Computed values

compound; symmetry; case; lab value; functional; volume per atom [Å^3/atom]
gallium(III) nitride (GaN); P-6m2, #187; -; GaN (P63mc): volume 11.52 Å³/atom (diffraction); optB88-vdW; 13.8
Ga2PAs; Pm, #6; Pm order with 44% unlike pairs; -; GFN1-xTB (tight binding); 23.2
BeCd2ZnSe4; Pm, #6; +0.75% biaxial strain in the (100) plane; -; revPBE; 26.1
Ge4SnSiN8; R3m, #160; -1% biaxial strain in the (0001) plane; -; PET-OMat-S+D3(BJ) (machine-learned potential); 10.1